| crystal | space group | case | functional | remark | result | observed |
|---|---|---|---|---|---|---|
| Hf2SiGeO8 | I-4 | - | r2SCAN | doubtful: it includes the strain energy of another functional's geometry | ΔH_f -3.2 eV/atom | - |
| Ba2AgAuBi2 | P-3m1 | SL with (m, n) = (2, 2) | PBE | - | atomic volume 34 Å^3/atom | - |
| Al2MnNi | P4/mmm | - | LDA | - | computed band gap 0.0 eV | - |
| MoCrAlC | P6_3mc | - | PBE | - | electronic density of states near the Fermi level (within about 0.4 eV) 0.736 states/eV per atom | - |
| HfTiSi2 | Cmmm | - | vdW-DF2 | doubtful: it relaxed to a cell whose proportions differ from the given one's by over 8% | electronic density of states near the Fermi level (within about 0.4 eV) 0.603 states/eV per atom | - |
| Al2SbAs | Pmm2 | 3 + 3 superlattice | PBE | - | bulk elastic modulus 57 GPa | - |
| TiVSi2 | Immm | - | r2SCAN | - | ΔH_f -0.4 eV/atom | - |
| cubic perovskite MgAgF3 | - | - | LDA | - | CBM effective mass 0.43 m_e | - |
| Cs2Sn2IBrCl4 | P4/mmm | SL with (m, n) = (1, 1) | PBE | - | atomic volume 39 Å^3/atom | - |
| TiPtSi2 | Pmn21 | - | PBEsol | - | ΔH_f -0.7 eV/atom | - |
| Mg2ZnCdTe4 | P-4m2 | SL with (m, n) = (1, 1) | PBEsol+SOC | - | reciprocal of the direction-averaged inverse hole effective mass 0.236 m_e | - |
| VPO3 | - | nanosheet, 180°-twisted bilayer, O-on-O stacking | r2SCAN+rVV10 | doubtful: the cells may be in different spin or electronic states, so their differences needn't come from the stated change | IP 5.1 eV | - |
| Bi2Te2S | - | nanosheet, bilayer, 180° twist, Te on top of S | HSE06@PBE | - | computed band gap 1.1 eV | - |
| FePdNi2 | Pmm2 | - | LAK | - | electronic density of states near the Fermi level (within about 0.4 eV) 0.559 states/eV per atom; spin polarisation near the Fermi level -57.91 %; largest atomic spin magnetic moment 3.397 Bohr magnetons | - |
| Hf3Zr3AlSn | R3 | 1 + 1 superlattice | r2SCAN | - | electronic density of states near the Fermi level (within about 0.4 eV) 1.099 states/eV per atom | - |
| SnPbP2 | P2/c | 2 + 2 superlattice | PBE | - | electronic density of states near the Fermi level (within about 0.4 eV) 0.161 states/eV per atom | - |
| NiBr2 | - | nanosheet, 2L, θ = 0°, Br aligned over a deeper Br atom | PBE+D3(BJ) | - | lattice constant a 3.640 Å; mean nearest-neighbour distance 2.530 Å; geometric thickness (center to center of the outermost atoms) 8.874 Å; centre-to-centre interlayer spacing 6.050 Å | - |
| Y2CF | R-3m | - | LDA | - | atomic volume 15 Å^3/atom | - |
| PdAuBi8 | C222 | - | MACE-MPA-0 (machine-learned potential) | - | Debye temperature from elastic constants 97.46 K | - |
| HfSn3Se4S4 | Pm | SL with (m, n) = (4, 4) | PBE+D3(BJ) | - | ΔH_f -0.7 eV/atom | - |
| BiSbTe3 | - | nanosheet, parallel bilayer, Te-on-Te stacking | r2SCAN | doubtful | E_vac − E_CBM 4.2 eV | - |
| Sn6SiGe | P-4m2 | SL with (m, n) = (1, 1) | MS2 | - | electronic density of states near the Fermi level (within about 0.4 eV) 0.065 states/eV per atom | - |
| PtAu | P4/mmm | SL with (m, n) = (1, 1) | PBEsol | - | free-carrier plasma energy averaged over all directions 6.686 eV; ħω_p,ab 6.866 eV; intraband plasma frequency ω_p (E ∥ c) 6.311 eV; orientation-averaged ρλ product 7.632 10⁻¹⁶ Ω m²; resistivity–mean free path product in the basal plane 7.042 10⁻¹⁶ Ω m²; c-axis resistivity–mean free path product 9.168 10⁻¹⁶ Ω m² | - |
| WMoSe2S2 | P3m1 | SL with (m, n) = (2, 2) | B3LYP | - | computed band gap 1.6 eV | WMoSe2S2 (alloy, P63/mmc): optical gap 1.74 eV (nanostructure, UV-Vis absorbance) |